Computed values

crystal	symmetry	case	theory	remark	result	experiment
tetragonal sodium thioantimonate	-	-	HSE06+D3	-	cell volume per atom 21.3 Å^3/atom	volume = 23.39 Å³/atom (diffraction)
RbC8 (rubidium graphite)	Fddd	-	PBE+D3	-	cell volume per atom 13.3 Å^3/atom	-
L12 Pd3Sn	Pm-3m	-	vdW-DF-cx	-	lattice constant a 3.982 Å	a = 3.976 Å (L1_2)
Ba5Ta4O15	P-3m1	-	HSE06	-	computed band-gap energy 4.63 eV	band gap = 3.9 eV (layered perovskite type, powder)
BaMn2P2	I4/mmm	-	PBE0	-	local spin moment on Mn 4.10 Bohr magnetons	ordered moment = 4.2 μB (ThCr2Si2-type tetragonal, powder, for Mn, neutron diffraction)
rutile zinc fluoride	-	-	revPBE	-	E_form -2.19 eV atom⁻¹	formation enthalpy = -764 kJ/mol (298 K, thermochemical tables)
pyrite-type ruthenium dioxide	-	-	revPBE+D3	-	aggregate shear modulus 153 GPa; isotropic Young's modulus 389 GPa; isotropic Poisson ratio ν 0.274; elastic stiffness c11 469 GPa; elastic stiffness c12 195 GPa; elastic stiffness c13 195 GPa	-
orthorhombic calcium chloride	Pnnm	-	r2SCAN0	-	computed min. direct gap 8.14 eV	band gap = 10.5 eV (single crystal, XPS and quantum yield)
half-Heusler HfPtSn	-	-	BLYP	-	E_form -0.93 eV atom⁻¹	-
MgGa2S4 (magnesium thiogallate)	C2/c	on the r2SCAN structure	r2SCAN with independent particles and G0W0's gap, at long wavelengths	-	index of refraction 2.21; birefringence Δn 0.0508	-
Fe2MnSi	Fm-3m	-	BLYP	in its own antiferromagnetic order	magnetization M 0.00 μB/atom	saturation moment per atom = 0.65 μB (magnetization)
frankdicksonite (barium fluoride)	-	-	HSE06+D3	-	long-wavelength transverse optical (TO) phonon frequency 186 cm⁻¹	zone-centre TO phonon = 184 cm⁻¹ (fluorite, 298 K)
Cs2Cd3Te4	Ibam	-	r2SCAN0	-	E_form -0.98 eV atom⁻¹	-
kieserite-type FeSO4·H2O	-	-	r2SCAN+D3	D3 may have made this false; in its own antiferromagnetic order	magnetization M 0.00 μB/atom	-
zinc-blende cadmium selenide	F-43m	-	B3LYP	-	computed min. direct gap 1.54 eV	band gap = 1.7 eV (sphalerite, 300 K, direct)
Ag8SiS6	Pna21	-	vdW-DF2	it relaxed far from the starting structure	E_form -0.27 eV atom⁻¹	-